Simulation summary

We ran r2SCAN+rVV10 on Sb substituting for Sn (site 2 of 2) in MgCd3Sn2O6 [Pm] (1 in 8) and found that its computed widest gap near the Fermi level is 0.490 eV and its computed gap between filled and empty levels is 0.000 eV. When Vac_{Al}^0 in InGa3Al2As6 [P1] (36-atom simulation cell) is calculated with DFT-HSE06 (remark: doubtful: the run may have ended in a false, metastable or unconverged electronic or spin state), the computed widest gap near the Fermi level is 1.273 eV. When a neutral Ga-on-P antisite (site 3 of 3) in Ga6P5Sb [Cm] (36-atom cell, from the pure elements) is calculated with DFT-r2SCAN, the formation energy is 1.73 eV. When In_{Zn} (site 1 of 3) in ordered Cd0.625Zn0.375Se0.75Te0.25 [R3m] (site fraction 1/9) is calculated with DFT-r2SCAN, the substitution energy is 0.67 eV. When Pb substituting for In in In2Bi2Te5 [P-3m1] (1 in 8) is calculated with OFR2 (remark: doubtful), the density of states within about 0.4 eV of the Fermi level is 0.351 states/eV per atom. When CaPbSn2S4 [Imma] is calculated with MACE-MPA-0 (machine-learned potential), the shear modulus (Hill average) is 25.25 GPa, the Young's modulus (Hill average) is 65.82 GPa, the highest zone-centre vibration of the computed cell is 243.7 cm⁻¹, the Poisson's ratio (Hill average) is 0.303, the longitudinal speed of sound in a polycrystal is 4.243 km/s and the transverse speed of sound in a polycrystal is 2.256 km/s. When Li3TaO4 [C2/m] is calculated with r2SCAN+D3(BJ)-ATM, the computed smallest direct gap is 3.212 eV. Experiment gives Li3TaO4 (alloy, Fm-3m) a smallest direct gap of 4.95 eV (diffuse reflectance). We ran BEEF-vdW on EuGa(001) [C2/m] (slab thickness = 5.2 Å) and found that its density of states within about 0.2 eV of the Fermi level is 1.129 states/eV per atom, its spin polarisation near the Fermi level is 17.19 % and its largest spin moment on one atom is 6.693 μB. When Cu_{i}^0 in In2Al4P5Sb [P3m1] (supercell size: 36 atoms, reference: pure elements) is calculated with TPSS (remark: doubtful: it includes the strain energy of another functional's geometry), the formation energy is 1.69 eV. When Vac_{Sn}^0 in ordered CdSnAs1.5Sb0.5 [C2] (supercell size: 32 atoms, reference: pure elements) is calculated with MACE-MPA-0 (machine-learned potential), the formation energy is 0.97 eV. We ran DFT-r2SCAN on Cu_{Mo} in MgMoN2 [P6_3/mmc] (site fraction 1/8) (remark: doubtful: the moment doesn't fit the electron count, so bands are partly filled on this k-mesh) and found that its net spin moment of the cell is 2.125 μB and its largest spin moment on one atom is 0.374 μB. When TaMoCo5Pt [P1] is calculated with PET-OMat-S (machine-learned potential), the formation energy is -0.21 eV/atom. When LaNiBi(110) [F-43m] (slab thickness = 4.7 Å) is calculated with DFT-r2SCAN, the electron affinity is 2.53 eV. When ordered In0.4Al0.6As [Cm] is calculated with DFT-PBEsol, the lowest optical phonon at the zone centre (negative if imaginary) is 48.85 cm⁻¹. We ran DFT-HSE06 on Al substituting for Co (site 3 of 4) in FeCo7 [P-6m2] (14.3% Al) (remark: doubtful: the run may have ended in a false, metastable or unconverged electronic or spin state) and found that its density of states within about 0.4 eV of the Fermi level is 0.265 states/eV per atom, its spin polarisation near the Fermi level is -16.07 %, its net spin moment of the cell is 14.71 μB and its largest spin moment on one atom is 3.193 μB. We ran DFT-r2SCAN on Sr6Pt2Pd(10-10) [P-31m] (slab thickness = 12.7 Å) and found that its mean distance to the nearest neighbour is 2.970 Å, its distance between the film's outermost nuclei is 10.60 Å and its shortest distance between two atoms is 2.931 Å. We ran DFT-PBEsol on LaMnRuP2(100) [I-4m2] (slab thickness = 4.0 Å) and found that its density of states within about 0.2 eV of the Fermi level is 0.576 states/eV per atom, its spin polarisation near the Fermi level is -20.32 % and its largest spin moment on one atom is 1.958 μB. We ran r2SCAN+rVV10 on BaNi2Ga2 [I4/mmm] and found that its formation energy is -0.23 eV/atom. When a neutral Al-on-Cu antisite (next to 6 Al and 4 Cu) in ZrCu5Al7 [C2] (26-atom cell, from the pure elements) is calculated with MACE-MPA-0 (machine-learned potential), the formation energy is 0.51 eV. We ran DFT-PBEsol on Ag2Cu7(11-20) [R-3] (slab thickness = 4.6 Å) (remark: doubtful) and found that its density of states within about 0.2 eV of the Fermi level is 0.314 states/eV per atom. We ran DFT-PBEsol on CaZr2Ir2 [Fmmm] and found that its density of states within about 0.4 eV of the Fermi level is 0.649 states/eV per atom. When SrZnSn2(110) [P2_1/m] (slab thickness = 9.8 Å) is calculated with HISS (remark: doubtful: the cells may differ in a second way, such as a distortion that only some of them made, so their differences needn't come from the stated change), the work function is 3.71 eV. When the (100) surface of RhNi [I41/amd] (3.6 Å film) is calculated with r2SCAN+SOC, the magnetic moment is 0.99 μB/atom. When CaCuIn2(010) [Cmcm] (slab thickness = 16.0 Å) is calculated with DFT-r2SCAN, the density of states within about 0.2 eV of the Fermi level is 0.324 states/eV per atom. When Ag_{Au} in Zr2AuAl2 [C2/m] (site fraction 1/6) is calculated with DFT-HSE06, the density of states within about 0.4 eV of the Fermi level is 0.422 states/eV per atom. We ran vdW-DF3-opt2 on YNiGa2 [Cmcm] and found that its volume is 16.9 Å³/atom. Experimentally, it has a volume of 17.18 Å³/atom (diffraction). We ran DFT-r2SCAN on P_{Ge} in Sr3GeN3 [R-3] (site fraction 1/6) and found that its lattice constant a is 9.624 Å, its lattice constant c is 9.794 Å, its mean distance from the doped site to its 3 nearest neighbours is 1.673 Å and its change in volume per atom is -1.153 %. When Vac_{As}^0 (site 3 of 5) in Al7P2As5 [Cm] (42-atom simulation cell) is calculated with DD-RSH-CAM, the computed widest gap near the Fermi level is 0.809 eV, the computed gap between filled and empty levels is 0.573 eV, the net spin moment of the cell is 1 μB and the largest spin moment on one atom is 0.067 μB. We ran PET-MAD-S 1.6 (machine-learned potential) on Hf3N [P6_322] and found that its shear modulus (Hill average) is 90.81 GPa, its Young's modulus (Hill average) is 225.7 GPa, its elastic constant C11 is 259.1 GPa, its elastic constant C12 is 100.7 GPa, its elastic constant C13 is 75.52 GPa and its elastic constant C33 is 292.5 GPa. We ran r2SCAN+D3(BJ)-ATM on NaCaTlSn [F-43m] and found that its volume is 27.1 Å³/atom. We ran vdW-DF-cx on Vac_{P}^0 (site 1 of 2) in B3P2As [P3m1] (24-atom simulation cell) (remark: doubtful: the cell, or its vacuum, may be too small for this result) and found that its computed widest gap near the Fermi level is 0.680 eV and its computed gap between filled and empty levels is 0.680 eV. When As_{Te} (site 2 of 3) in ordered Hf0.5Zr0.5Se0.5Te1.5 [Cm] (site fraction 1/18) is calculated with PET-OMAD-S (machine-learned potential) (remark: doubtful: it includes the strain energy of another functional's geometry), the substitution energy is 0.73 eV.